First-principles data

| formula | symmetry | system | functional | calculated band gap [eV] | experiment |
|---|---|---|---|---|---|
| ZnPSeS2 | C2/m | - | HSE06+D3 | 2.9 | - |
| CaGeP2O8 | C2/c | - | DFT-HSE06 | 6.5 | - |
| YSbSe3 | P21/m | - | DFT-HSE06 | 1.3 | - |
| Mg4GeS6 | Cc | - | DFT-HSE06 | 3.2 | - |
| Zn4CdS5 | I-4 | - | HSE06+D3 | 3.1 | Zn4CdS5 (alloy, F-43m): band gap = 3.25 eV (film, 190 nm, optical absorption) |
| MnSnTeO6 | P321 | - | DFT-r2SCAN | 0.7 | - |
| HeTi6Si12 | C222 | no spin | DFT-r2SCAN | 0.0 | - |
| silicon monotelluride | Fmmm | - | r2SCAN+D4 | 0.0 | SiTe (amorphous): optical gap = 1.24 eV (mobility edge to mobility edge transition, pump-probe reflectivity) |
| MgCu2SiTe4 | I-4 | - | DFT-HSE06 | 1.4 | - |
| Hf4PbSr23O32 | Cmmm | - | r2SCAN0 | 5.0 | - |
| Ni2HfSi | Pnma | - | DFT-PBEsol | 0.0 | - |
| Sc2SiTe | R-3m | - | DFT-HSE06 | 0.0 | - |